crystal, space group, system, theory, remark, theoretical band-gap energy [eV], measured
BaPbF6, "R-3, rhombohedral", -, HSE06, -, 5.38, -
BaAu2SiTe3Se, "P1, triclinic", "+1.6% [100] uniaxial strain, lateral dimensions fixed", GW (G0W0 from HSE06), -, 1.73, -
NaKSe, "R-3m, rhombohedral", -, SCAN, -, 1.90, -
Sr2ZrO3F2, P4/nmm, -, HISS, -, 5.96, -
KTlS, "P3m1, trigonal", -, HSE06, -, 2.20, -
YInO3, "Pnma, orthorhombic", +2.25% [001]/[010] shear strain, HISS, -, 5.19, "unstrained YInO3 (P63cm): band gap = 3.8 eV (powder, diffuse reflectance edge)"
Ag2ZnI4, I-4, -, HISS+SOC, -, 3.26, -
Pd5AuCu2, "I4/mmm, tetragonal", -, HSE06, -, 0.00, -
RuN2, Pnnm, "+4.5% uniaxial strain along [001], other dimensions held", HSE06, -, 0.00, -
K2Li2PtO4, "C2/m, monoclinic", uniaxial strain ε = -0.5% along [001], HSE06, -, 3.13, -
Ba2Cu2Cd2S5, "C2/m, monoclinic", uniaxial strain ε = -2% along [001], HSE06, -, 2.19, unstrained Ba2Cu2Cd2S5 (C2/m): band gap = 2.21 eV (UV-vis diffuse reflectance)
Al2PAs, "Pmc21, orthorhombic", in the Al2PSb lattice, CAM-B3LYP, -, 4.95, -
K2CdTe2, "Ibam, orthorhombic", -, PBEsol+D3(BJ), -, 1.76, -
Zr2AgAuZn2, Amm2, -, HSE06, -, 0.00, -
ZnAs2, "P-3m1, trigonal", in the HgAs2 lattice, HSE06, -, 0.00, unstrained ZnAs2 (P21/c): band gap = 0.92 eV
AgLi2LaP2, "P-3m1, trigonal", -, LDA, doubtful: the gap is so narrow that the bands may be crossed or inverted, 0.14, -
HgZnSe2, "P-4m2, tetragonal", pressure: 1.5 GPa, N12-SX, -, 0.92, -
stannite Cu2HgSnS4, -, "+2% [110] uniaxial strain, lateral dimensions fixed", HISS, -, 1.30, "unstrained Cu2HgSnS4 (I-42m): band gap = 0.83 eV (powder, UV/Vis/NIR diffuse reflectance)"
Sr2Lu2Cu2Se3S3, "Cm, monoclinic", uniaxial strain ε = -1.5% along [010], HSE03+SOC, -, 1.74, -
CuNiSn, "P4/nmm, tetragonal", -, HSE06, -, 0.00, -
Pb2Sn2SeTe3, "R3m, rhombohedral", -0.5% (0001) biaxial strain, PBEsol0, -, 1.01, -
Zr5NbC2N4, "P-6m2, hexagonal", -, LDA, -, 0.00, -
Rh2PtIn, P4/mmm, -, HSE06, -, 0.00, -
KNa2TlBr4, "P2/m, monoclinic", -, PBEsol+D3, -, 3.33, -
Li2HfCl6, "R-3, rhombohedral", uniaxial strain ε = -1% along [11-20], HSE06+D3, -, 5.55, -
Au2Bi2O2SSe, "P4mm, tetragonal", -, HISS+SOC, -, 0.81, -
Na2Ni2PdSe4, "C2/m, monoclinic", -, HSE06, -, 1.27, -
Cd3TeS2, "C2, monoclinic", -, TASK, -, 1.77, -
Ca4BaTe5, "I4/mmm, tetragonal", -, optB88-vdW, -, 1.51, -
PdCd, "Pm-3m, cubic", in the PdIn lattice, r²SCAN, -, 0.00, -
HfCrSi2C4, P3m1, -, HISS, doubtful, 0.43, -
NaScAg2Cl6, R3, "+1.5% biaxial strain in the (0001) plane, other dimensions held", rev-vdW-DF2, -, 2.70, -